gallium lutetium oxide (Ga3LuO6) (space group R3, rhombohedral) by DFT-PBE -> V/N 10.9 Å³ per atom
titanium tantalum vanadium silicide (Ti2TaVSi4) (space group Pmm2, orthorhombic) by PET-OMat-S (machine-learned potential) -> enthalpy of formation -0.38 eV atom⁻¹
zirconium disulfide (space group P21/c, monoclinic), -1.6% isotropic strain within the (010) plane by DFT-PBEsol -> longest S bond length in the first coordination shell 2.652 Å, perpendicular strain ε_⊥ along the (010) normal 1.206 %
WSiC2 (space group P3m1), +1% uniaxial strain along [11-20] by DFT-PBEsol -> lattice parameter a 3.095 Å, c-axis length 11.05 Å, density 8.493 g/cm3, average nearest-neighbor distance 1.934 Å, d_min(C–first shell) 1.886 Å, longest C bond length in the first coordination shell 2.095 Å
B-type lanthanum oxide (space group C2/m, monoclinic) by DFT-PBE -> calculated band-gap energy 3.50 eV [measured: La2O3 (P-3m1): band gap 5.4 eV (single crystal, optical absorption edge)]
LaSi2 (space group P4132) by MACE-MPA-0 (machine-learned potential) -> enthalpy of formation -0.47 eV atom⁻¹ [measured: LaSi2 (I41/amd): formation enthalpy -183 kJ/mol (298 K)]
scandium niobium boride (ScNbB4) (space group Pmmm, orthorhombic) by optB88-vdW -> density of states within about 0.2 eV of the Fermi energy 0.124 states/eV per atom
3R-MoS2 (space group R3m), at 6 GPa by PET-MAD-S 1.6+D3(BJ) (machine-learned potential) -> lowest ω_opt(Γ) (< 0 if imaginary) 281.7 cm⁻¹
calcite-type gallium borate, under uniaxial strain of -1.5% in the [1-100] direction by HSE06@PBE -> calculated band-gap energy 6.11 eV
BaHgGeSe4 (space group Ama2) by DFT-PBE -> hole effective mass (harmonic mean over directions) 0.806 m₀
Si3Ge2Sn (space group P3m1, trigonal) by DFT (LDA) -> enthalpy of formation 0.09 eV atom⁻¹
YLuSi2O7 (space group C2, monoclinic), at the lattice parameters of LuScSi2O7 by HSE03 -> calculated band-gap energy 6.60 eV
molybdenum chromium oxide (MoCrO6) (space group Pm, monoclinic) by PET-OMAD-S+D3(BJ) (machine-learned potential) (remark: without LO-TO splitting) -> highest Γ-point phonon frequency 1041 cm⁻¹
TlBiS2 (space group R-3m), -3.6% uniaxial strain along [11-20], other dimensions held by PET-OMat-S (machine-learned potential) -> elastic strain energy 8.845 meV per atom, stress along the uniaxial loading direction (positive for tension) -2.927 GPa
Au-Cu-In-Bi compound Au2Cu2InBi (space group I4mm, tetragonal) by DFT-r2SCAN -> V/N 19.0 Å³ per atom
barium niobium vanadium oxide (BaNb2V2O11) (space group R-3m, rhombohedral) by DFT-PBE -> calculated smallest valence-to-conduction band gap at the same k-point 2.165 eV
ordered InP0.5As0.5 (space group P-4m2, tetragonal) by LAK -> calculated band-gap energy 0.76 eV
barium hydride chloride (space group P63/mmc, hexagonal) by PET-OMAD-S (machine-learned potential) -> lowest ω_opt(Γ) (< 0 if imaginary) 64.42 cm⁻¹
ordered Sn0.125Ge0.875 (space group R3, rhombohedral), +2.4% isotropic strain within the (0001) plane by PET-MAD-S 1.6 (machine-learned potential) -> elastic strain energy 6.795 meV per atom, average in-plane normal stress (+ tensile, − compressive) 2.105 GPa
zinc-blende CuCl (space group F-43m) by PBE+D3(BJ) -> V/N 19.2 Å³ per atom [measured: volume 19.90 Å³/atom (diffraction)]
rhombohedral perovskite potassium niobate by DFT-PBEsol -> static dielectric constant ε_0 44.8 [measured: KNbO3 (Amm2): static permittivity 1000 (single crystal, component paired with r42)]
HfMoO5 (space group Pmn21) by DFT (LDA) -> calculated band-gap energy 0.74 eV
tantalum niobium silicide (Ta2NbSi6) (space group C222, orthorhombic) by PET-OMat-S (machine-learned potential) -> V/N 14.7 Å³ per atom
Ga4TeSeS2 (space group Fmm2, orthorhombic) by DFT-PBEsol -> V/N 22.5 Å³ per atom